Computed values

Er3O3ICl2 (No. 12) by PBE -> V/N 23.6 A^3/atom
RhAl2 (No. 225) by r2SCAN -> V/N 16.5 A^3/atom
wurtzite BN by PBE -> V/N 6.0 A^3/atom [experimental value: BN (F-43m): volume = 5.91 Å³/atom (diffraction)]
CaTiO3 (No. 161) by r2SCAN+U -> V/N 11.3 A^3/atom [experimental value: CaTiO3 (Pnma): volume = 11.17 Å³/atom (diffraction)]